First-principles data

Q: What does HSE give for rhombohedral CaB2GeO6 [#148]?
A: The theoretical smallest direct gap is 6.931 eV.

Task: estimate the HSE result for orthorhombic Au2KCsF8 [#44] (on the lattice of CsRbAu2F8).
Answer: theoretical smallest direct gap 4.967 eV

Q: What does r2SCAN+D3(BJ) give for rhombohedral ScFClI [#160]?
A: The theoretical smallest direct gap is 1.861 eV.

Q: What does r2SCAN+rVV10 give for tetragonal Cd2RbCsP2 [#99]?
A: The theoretical smallest direct gap is 0.863 eV.

Task: estimate the HSE result for open-framework Si (Si24) (+0.5% biaxial strain in the (010) plane).
Answer: theoretical smallest direct gap 1.091 eV, energy relative to the unstrained cell 0.614 meV/atom and mean in-plane stress, positive in tension 0.905 GPa
Experiment gives unstrained Si (Cmcm) a smallest direct gap of 1.51 eV (single crystal, optical absorption).

Task: estimate the HSE result for 3C-SiC (+1.5% shear strain between [110] and [001]).
Answer: theoretical smallest direct gap 5.651 eV
When unstrained SiC (cubic, F-43m) is measured, the smallest direct gap is 6.0 eV (300 K).

Task: estimate the LDA result for Ca3Cd2Cu2As4 [P-3m1] (-0.75% biaxial strain in the (11-20) plane) (remark: doubtful: the gap is so narrow that the bands may be crossed or inverted).
Answer: theoretical smallest direct gap 0.082 eV

Task: estimate the OFR2 result for 2H-AlAgO2 (+2.25% uniaxial strain along [1-100], other dimensions held).
Answer: theoretical smallest direct gap 2.641 eV

Task: estimate the HSE result for tetragonal SnHgAg2Se4 [#121].
Answer: theoretical smallest direct gap 0.410 eV and hole mass (harmonic mean over directions) 0.144 m_e

Q: What does LDA give for cubic GaPdTiLi [#216]?
A: The theoretical smallest direct gap is 1.257 eV.

Q: What does HSE give for rhombohedral MgCN2 [#166] (+0.5% uniaxial strain along [0001])?
A: The theoretical smallest direct gap is 5.925 eV, the energy relative to the unstrained cell is 0.276 meV/atom and the uniaxial stress, positive in tension is 1.793 GPa.

Task: estimate the HISS+SOC result for monoclinic BaHBrCl [#6].
Answer: theoretical smallest direct gap 6.826 eV

Task: estimate the HSE06+D3(BJ) result for Ga5Al3TeSe7 [P3m1] (-2.25% biaxial strain in the (0001) plane).
Answer: theoretical smallest direct gap 1.532 eV, energy relative to the unstrained cell 9.987 meV/atom and mean in-plane stress, positive in tension -3.037 GPa

Q: What does HSE give for trigonal GeSi2 [#164] (at 1 GPa)?
A: The theoretical smallest direct gap is 1.993 eV.

Q: What does PBEsol+D3 give for rhombohedral InLiSe2 [#166]?
A: The theoretical smallest direct gap is 1.010 eV.
Experiment gives InLiSe2 (Pna21) a band gap of 2.85 eV.

Task: estimate the HSE result for rhombohedral AgNO3 [#161].
Answer: theoretical smallest direct gap 3.237 eV

Task: estimate the HSE result for cubic AlKCs2Cl6 [#225].
Answer: theoretical smallest direct gap 6.088 eV

Q: What does HSE give for wurtzite MgTe [#186] (at 4 GPa)?
A: The theoretical smallest direct gap is 3.751 eV.
Measurements on MgTe (β, wurtzite, P63mc) at ambient pressure find a band gap of 3.49 eV (direct).

Task: estimate the HSEsol result for monoclinic CdAg2GeSe3Te [#8].
Answer: theoretical smallest direct gap 0.660 eV and hole mass (harmonic mean over directions) 0.209 m_e

Q: What does HSE give for monoclinic GaInSc2N4 [#10]?
A: The theoretical smallest direct gap is 3.068 eV.

Q: What does HSE give for rhombohedral Be2FrBO3F2 [#155]?
A: The theoretical smallest direct gap is 7.163 eV.

Task: estimate the DD-RSH-CAM result for rhombohedral WTl6O12 [#148].
Answer: theoretical smallest direct gap 1.771 eV

Q: What does HSE give for tetragonal CuBiSeO [#129] (at 3 GPa)?
A: The theoretical smallest direct gap is 1.594 eV.

Task: estimate the evGW0@r2SCAN result for tetragonal CdRbAs [#129] (on the lattice of KCdAs).
Answer: theoretical smallest direct gap 1.197 eV

Q: What does HSE give for tetragonal BaNaSF [#129] (+1.2% uniaxial strain along [001])?
A: The theoretical smallest direct gap is 4.308 eV.

Task: estimate the r2SCANh result for rhombohedral Sr2AsCl [#166] (+1% biaxial strain in the (0001) plane).
Answer: theoretical smallest direct gap 2.225 eV

Q: What does TASK give for cubic TlPtHfLi [#216]?
A: The theoretical smallest direct gap is 2.178 eV.

Q: What does HSE give for orthorhombic AlIn3P2Sb2 [#35] (on the lattice of In3AlP2As2)?
A: The theoretical smallest direct gap is 1.083 eV.

Task: estimate the HSE result for rhombohedral In2GaNaCl6 [#148].
Answer: theoretical smallest direct gap 4.064 eV, shear modulus (Hill average) 5.86 GPa, Young's modulus (Hill average) 15.80 GPa, Poisson's ratio (Hill average) 0.349, longitudinal speed of sound in a polycrystal 2.762 km/s and transverse speed of sound in a polycrystal 1.329 km/s

Task: estimate the rVV10 result for Bi4Te3S3 [Pmn21] (+2.25% shear strain between [010] and [100]).
Answer: theoretical smallest direct gap 0.774 eV
In the lab, unstrained Bi2Te1.5S1.5 (alloy, R-3m) shows a band gap of 0.2 eV (ARPES at 10-80 K).

Task: estimate the PBEsol0 result for monoclinic Be2Si2P3As [#5].
Answer: theoretical smallest direct gap 2.359 eV

Task: estimate the GAM result for orthorhombic HfSi2GeO8 [#35].
Answer: theoretical smallest direct gap 2.901 eV